Simulation summary

According to r2SCAN meta-GGA, Ti2CoCu (P4/mmm) has a V/N of 13.6 Å3/atom.
At the PET-OMAD-S (machine-learned potential) level, SrC2N2S2 (C2/c) shows a V/N of 18.6 Å3/atom. Experiment gives SrC2N2S2 (C2/c) a volume of 19.12 Å³/atom (diffraction).
According to PET-OMAD-S (machine-learned potential), NiSi2 (Fm-3m) ((110) in-plane biaxial strain of -0.8%) has a V/N of 13.0 Å3/atom. Measurements on unstrained NiSi2 (Fm-3m) find a volume of 13.17 Å³/atom (diffraction).
At the rev-vdW-DF2 level, Li2AgAl (F-43m) shows a V/N of 15.7 Å3/atom. Experiment gives it a volume of 16.00 Å³/atom (diffraction).
According to PET-OMat-S (machine-learned potential), FePt2Ni4 (R-3m) (-1.6% biaxial strain in the (0001) plane) has a V/N of 12.2 Å3/atom.
According to PBEsol+D3, orthorhombic ZnSiN2 ((001) in-plane biaxial strain of +1%) has a V/N of 10.4 Å3/atom.
At the revPBE level, Ga4SbAs3 (P3m1) shows a V/N of 26.0 Å3/atom.
At the DFT-LDA level, SnGeSe2 (R-3m) ((0001) in-plane biaxial strain of -1.2%) shows a V/N of 23.0 Å3/atom.
At the PET-OMat-S (machine-learned potential) level, TiMo3N4 (P-6m2) ((0001) in-plane biaxial strain of -0.75%) shows a V/N of 9.9 Å3/atom.
At the Stillinger-Weber (force field) level, Cd2SSe (P-4m2) (+1.5% biaxial strain in the (001) plane) shows a V/N of 26.7 Å3/atom.
At the SCAN level, ferroelectric orthorhombic HfO2 ((001) in-plane biaxial strain of +1%) shows a V/N of 11.0 Å3/atom. In the lab, unstrained HfO2 (P21/c) shows a volume of 11.53 Å³/atom (diffraction).
At the DFT (PBE) level, ScGaAl2O6 (R3) shows a V/N of 9.9 Å3/atom.
At the PET-OMat-S (machine-learned potential) level, In4SiGe3O14 (R-3m) (-1% [1-100] uniaxial strain) shows a V/N of 10.7 Å3/atom.
At the PET-OMat-S (machine-learned potential) level, Al2Cu (P-3m1) ((0001) in-plane biaxial strain of -2%) shows a V/N of 14.3 Å3/atom. Experimentally, unstrained Al2Cu (I4/mcm) has a volume of 14.96 Å³/atom (diffraction).
According to DFT (PBEsol), PdPt3Si4 (Amm2) has a V/N of 14.2 Å3/atom.
At the DFT (PBEsol) level, AuCuIn (P63/mmc) shows a V/N of 16.5 Å3/atom.
According to GFN1-xTB (tight binding), CoNi3Si8 (C2/m) ((100) in-plane biaxial strain of +2%) has a V/N of 14.8 Å3/atom.
According to PBE+D3(BJ), Hf2ZrTiS8 (P2/m) has a V/N of 20.9 Å3/atom.
According to r2SCAN meta-GGA, Ni3Fe (Fm-3m) has a V/N of 10.9 Å3/atom. When Ni3Fe (Pm-3m) is measured, the volume is 11.14 Å³/atom (diffraction).
At the DFT (PBE) level, SiSn (P3m1) ((0001) in-plane biaxial strain of +3%) shows a V/N of 29.1 Å3/atom.
At the DFT (PBEsol) level, FeAu7 (I4/mmm) (-2% [110] uniaxial strain) shows a V/N of 16.5 Å3/atom.
At the Stillinger-Weber (force field) level, wurtzite CdTe (P63mc) (+1% biaxial strain in the (0001) plane) shows a V/N of 34.4 Å3/atom. In experiments on unstrained CdTe (F-43m), the volume is 34.01 Å³/atom (diffraction).
According to DFT (PBE), TiFeCoPt (P4mm) (+3% uniaxial strain along [110]) has a V/N of 13.8 Å3/atom.
At the PBE+D3(BJ) level, Li2AuSn (F-43m) shows a V/N of 16.5 Å3/atom. When it is measured, the volume is 16.68 Å³/atom (diffraction).
According to revPBE, cubic LaH3 has a V/N of 11.0 Å3/atom.
According to PET-OMAD-S (machine-learned potential), AlBN2 (P3m1) has a V/N of 8.2 Å3/atom.
According to DFT-LDA, InGaP2 (P3m1) has a V/N of 22.3 Å3/atom.
At the r2SCAN+rVV10 level, Sr2ZrTiO6 (I4/m) shows a V/N of 12.8 Å3/atom.
At the r2SCAN+D4 level, AsF5 (I4/m) shows a V/N of 12.6 Å3/atom. When AsF5 (P63/mmc) is measured, the volume is 15.42 Å³/atom (diffraction).
At the PBE+U level, Sr2TaVO7 (Cmcm) shows a V/N of 13.4 Å3/atom.
At the DFT (PBE) level, wurtzite GaAs (P63mc) shows a V/N of 23.7 Å3/atom. Experimentally, GaAs (F-43m) has a volume of 22.59 Å³/atom (diffraction).
According to PET-OMat-S (machine-learned potential), MnZn2Te3 (Cm) (+1.6% [100] uniaxial strain) has a V/N of 30.4 Å3/atom.